At the DFT-r2SCAN level, Ti₄Cr₂CN (P3̄m1, trigonal) shows a net spin moment of 0.56 μB per atom.
At the DFT-PBEsol level, Sc₂TiBiO₆ (R3, rhombohedral) (+1.6% biaxial strain in the (11-20) plane) shows a net spin moment of 0.10 μB per atom.
At the rSCAN level, a freestanding sheet of Cd₂AsI shows an ionization potential (IP) of 4.40 eV.
At the DFT-PBEsol level, In₆Se₇ (P2₁/m, monoclinic) (-2.25% biaxial strain in the (100) plane, other dimensions held) shows an average nearest-neighbour interatomic distance of 2.705 Å, a shortest Se–neighbor distance in the first coordination shell of 2.647 Å and a d_max from Se to its first coordination shell of 3.042 Å.
According to HSE06@PBE, Li2GeO3 (Cmc21) (-1.6% biaxial strain in the (001) plane) has a calculated electronic band gap of 5.62 eV. As measured, unstrained Li2GeO3 (Cmc21) has an optical gap of 6.0 eV.
According to PET-MAD-S 1.6 (machine-learned potential), Sc₂Zn₂CP₂ (P6̄m2, hexagonal) (-1.2% biaxial strain in the (0001) plane) has a strain-induced change in total energy of 3.421 meV atom⁻¹ and a half-trace of the in-plane stress tensor (compression negative) of -2.770 GPa.
At the DFT-PBE level, B2 MgAg (Pm-3m) (+1.5% biaxial strain in the (001) plane) shows an average volume per atom of 18.7 Å3/atom. As measured, unstrained MgAg (Pm-3m) has a volume of 16.85 Å³/atom (diffraction).
At the DFT-PBE level, YTiZr₂ (P3m1, trigonal) (-1% biaxial strain in the (0001) plane) shows a strain along the (0001) plane normal of 0.780 %.
At the DFT-PBE level, Zr₆AlSb (C2/m, monoclinic) (-1% biaxial strain in the (001) plane) shows a DOS within ~0.2 eV of EF of 1.110 states/eV per atom.
At the PET-OMAD-S+D3(BJ) (machine-learned potential) level, GaB₅N₆ (P6̄2m, hexagonal) shows an isotropic shear modulus μ (Hill approximation) of 67.04 GPa, a Young's modulus E in the Hill approximation of 171.3 GPa, a stiffness matrix element C11 of 738.7 GPa, a stiffness matrix element C12 of 276.2 GPa, a stiffness matrix element C13 of 2.18 GPa and a stiffness matrix element C33 of 28.20 GPa.
According to PBEsol+D3, LaInN₂ (P4/mmm, tetragonal) (at 3 GPa) has a calculated electronic band gap of 0.00 eV.
At the DFT-PBEsol level, Mg₆SSe₄Te (P3m1, trigonal) shows a ΔHf of -1.16 eV atom⁻¹.
At the PET-OMAD-S (machine-learned potential) level, Sn₂Ge₃SiN₈ (Cm, monoclinic) (-2.4% uniaxial strain along [001]) shows an average volume per atom of 10.6 Å3/atom.
At the DFT-PBEsol level, Zn₃P₂ (Pn3̄m, cubic) shows an average volume per atom of 17.7 Å3/atom. In the lab, Zn3P2 (P42/nmc) shows a volume of 18.59 Å³/atom (diffraction).
According to DFT-r2SCAN, NbWCN (Pmm2, orthorhombic) has an average volume per atom of 10.8 Å3/atom.
According to DFT-PBE, BaCuCoAs₂ (I4̄m2, tetragonal) (-2% biaxial strain in the (001) plane) has a DOS within ~0.2 eV of EF of 0.850 states/eV per atom, a spin polarization around the Fermi energy of -19.61 %, a highest spin moment of any atom of 0.650 μ_B, a strain-induced change in total energy of 4.258 meV atom⁻¹ and a half-trace of the in-plane stress tensor (compression negative) of -1.505 GPa.